[MACE-MPA-0 (machine-learned potential)] UWC₂(001) surface (Pnma, orthorhombic), film thickness 11.0 Å: E_surf = 2.9 J m-2
[PBEsol] Cs₂Ga₂As₂O(110) surface (C2/m, monoclinic), film thickness 11.4 Å: E_surf = 0.4 J m-2
[HSE06] CaIn₂TiO₆ (R3, rhombohedral): calculated widest band gap in the vicinity of the Fermi level = 4.322 eV, calculated electronic gap between occupied and empty levels = 4.322 eV
[r2SCAN] Co₅Te₆(101̄1) surface (R3̄, rhombohedral), film thickness 16.2 Å: workfunction = 4.6 eV
[r2SCAN] Ti₅MoMn₆(001) surface (Immm, orthorhombic), film thickness 18.7 Å (remark: doubtful): near-Fermi-level density of states (DOS, window half-width ≈ 0.2 eV) = 0.759 states/eV per atom, spin polarisation in the vicinity of the Fermi level = -57.95 %, largest atomic spin magnetic moment = 3.210 μB
[HISS] CuO₂Br(112̄0) surface (R3̄m, rhombohedral), film thickness 9.4 Å: calculated band-gap energy = 0.0 eV
[PET-OMAD-S (machine-learned potential)] Ca₄BiTe₂Br (I4/mmm, tetragonal) (remark: without LO-TO splitting): highest optical phonon frequency at Γ = 183 cm⁻¹
[B3PW91] MgMn5O8 (I-4m2), Fe substituting for Mn (site 1 of 2), 1 in 10 (remark: not the ground state): net μ_spin per cell = 41 μB, largest atomic spin magnetic moment = 4.498 μB
[r²SCAN+D3(BJ)] Sr₂TeBr₂ (P3̄m1, trigonal), S_Br, on 1 of 12 sublattice sites (remark: doubtful: the moment doesn't fit the electron count, so bands are partly filled on this k-mesh): net μ_spin per cell = 0.556 μB, largest atomic spin magnetic moment = 0.098 μB
[r2SCAN] In₅Te₂Se₂S (R3m, rhombohedral): near-Fermi-level density of states (DOS, window half-width ≈ 0.2 eV) = 0.347 states/eV per atom, Voigt–Reuss–Hill shear modulus = 12.72 GPa, E_Hill = 34.34 GPa, elastic stiffness c11 = 71.45 GPa, elastic stiffness c12 = 38.48 GPa, elastic stiffness c13 = 30.81 GPa
[PBEsol] AuCu (Pmma, orthorhombic), V_Cu⁰, 32-atom host supercell, Cu-rich regime: defect formation energy = 0.7 eV
[WC] Sc2HfB6 (P6/mmm), (10-10) surface, 18.8 Å film: near-Fermi-level density of states (DOS, window half-width ≈ 0.2 eV) = 0.287 states/eV per atom
[PBEsol+DMFT] L12 titanium trialuminide: maximum PM-phase persistent d-shell moment = 0.162 μB, highest instantaneous on-site magnetic moment of the d electrons = 1.655 μB
[HSE06+D3] SrTl2O2 (R-3m), sheet, 1 layer: average distance from each atom to its closest neighbor = 2.546 Å, separation of the outermost nuclei along the surface normal = 5.950 Å, lattice parameter a = 3.590 Å
[HSE06] Nb₂RuSi₂(100) surface (P4/mbm, tetragonal), film thickness 9.1 Å (remark: doubtful: the k-mesh, or the interpolation on it, may be too coarse): workfunction = 4.5 eV
[MACE-MPA-0 (machine-learned potential)] ScTiNi₂ (P4/mmm, tetragonal): elastic stiffness c44 = 38.90 GPa, ν (Hill average) = 0.357, longitudinal acoustic velocity (polycrystalline average) = 5.302 km s⁻¹, aggregate shear-wave velocity V_S = 2.501 km s⁻¹, Debye temperature derived from elastic moduli = 340.6 K
[r²SCAN+SOC] Ba₂Mg₄GaSn₃ (C222, orthorhombic), Cd_Mg (site 2 of 3), on 1 of 12 sublattice sites: near-Fermi-level density of states (DOS, window half-width ≈ 0.4 eV) = 0.325 states/eV per atom
[MVS] neptunium monotelluride (Pm3̄m, cubic): near-Fermi-level density of states (DOS, window half-width ≈ 0.2 eV) = 0.323 states/eV per atom, ⟨v_F⟩ = 6.975 10⁵ m/s, spin polarisation in the vicinity of the Fermi level = -11.52 %, largest atomic spin magnetic moment = 4.251 μB
[rVV10] CoSeBr (C2/m), sheet, 1 layer: CBM depth below vacuum = 4.8 eV
[TASK] Hf2RhAl3 (R-3m), neutral Al-on-Rh antisite, 24-atom cell: near-Fermi-level density of states (DOS, window half-width ≈ 0.4 eV) = 0.571 states/eV per atom
[HSE06] Sc₆Sn₂Si(101̄0) surface (P6̄2m, hexagonal), film thickness 13.3 Å: near-Fermi-level density of states (DOS, window half-width ≈ 0.2 eV) = 0.941 states/eV per atom
[r²SCAN+rVV10] CdGeTeO₆ (P312, trigonal): formation energy = -1.5 eV/atom
[HSE06+D3(BJ)] gallium selenide (P6̄m2, hexagonal), Bi_Ga (site 1 of 2), on 1 of 16 sublattice sites: calculated widest band gap in the vicinity of the Fermi level = 1.258 eV, calculated electronic gap between occupied and empty levels = 1.258 eV; vs measured: undoped GaSe (layered bulk, P-6m2): band gap 2.1 eV (photoluminescence)
[HISS] SrNiF₆(112̄0) surface (R3̄m, rhombohedral), film thickness 7.1 Å: calculated minimum vertical band gap = 5.094 eV